Computed values

crystal & symmetry & case & experimental value & functional & calculated band gap [eV] \\
\hline
ordered In$_{0.5}$Al$_{0.5}$ & Pmmn & - & - & SG4 & 0.0 \\
B$_7$N$_4$P$_3$ & I$\bar{4}$m2 & P = 1.5 GPa & - & DFT (r2SCAN) & 1.0 \\
Cd4S3Se & I4/mmm & +2% uniaxial strain along [100] & - & hybrid DFT (HSE06) & 0.8 \\
Rh2Ga2Sn & P-3m1 & - & - & r2SCAN+SOC & 0.0 \\
Sc2TiO & P63/mmc & - & - & hybrid DFT (HSE06) & 0.0 \\
ordered Ba$_{0.75}$Ca$_{0.25}$Se & Pm$\bar{3}$m & - & - & TPSSh & 2.7 \\
Li3ClI2 & Imm2 & -1.5% biaxial strain in the (001) plane & - & r2SCAN+D3(BJ) & 4.7 \\
AlGaInN$_3$ & Cm & +1.6% (010) biaxial strain, out-of-plane dimension fixed & - & hybrid DFT (HSE06) & 2.2 \\
Li$_2$La$_2$Mg$_2$Si$_3$Ge & C2 & - & - & vdW-DF2 & 0.0 \\
PbIn$_2$BaO$_6$ & R$\bar{3}$ & - & - & HISS & 4.2 \\
baddeleyite (zirconium dioxide) & - & P = 15 GPa & ZrO2 (P21/c) at ambient pressure: band gap = 5.5 eV & DFT (LDA) & 4.2 \\
TiHf$_2$Se$_3$S$_3$ & P1 & - & - & HSE06+D3(BJ) & 0.7 \\
ZnPtTaLi & F$\bar{4}$3m & - & - & GW (G0W0 from r2SCAN) & 1.4 \\
NbLa$_2$KO$_6$ & C2/m & (001) plane strained biaxially by -1% & - & DFT (PBEsol) & 3.8 \\
LiAuPbTe₂ & #13 & - & - & hybrid DFT (HSE06) & 1.3 \\
ZrSr$_6$O$_8$ & Fm$\bar{3}$m & +4.5% [111] uniaxial strain, lateral dimensions fixed & - & hybrid DFT (HSE06) & 5.0 \\
H$_2$CdO$_2$ & Cm & (001) plane strained biaxially by +2% & H2CdO2 (P-3m1): band gap = 4.45 eV (nanostructure, 40 nm, optical absorption) & revPBE0 & 4.3 \\
Al$_3$PtY$_2$ & R$\bar{3}$m & - & - & BEEF-vdW & 0.0 \\
Ag2TlBSe4 & I-4 & - & - & AM05 & 0.0 \\
Pd2Se2IBr3 & Pm & - & - & HISS+SOC & 0.2 \\
TiZr$_2$Pb$_3$O$_9$ & P3m1 & - & - & M06-SX & 4.3 \\
strontium disilicide & P$\bar{3}$m1 & - & SrSi2 (P4132): band gap = 0.04 eV (infrared optical conductivity) & hybrid DFT (HSE06) & 0.0 \\
ordered ZnS$_{0.5}$Se$_{0.5}$ & P$\bar{4}$m2 & (001) plane strained biaxially by +2.4% & - & DFT (LDA) & 1.5 \\
NiAs-type MgSe & P63/mmc & -0.75% biaxial strain in the (0001) plane & unstrained MgSe (zinc blende, F-43m): band gap = 4.05 eV (300 K) & hybrid DFT (HSE06) & 3.3 \\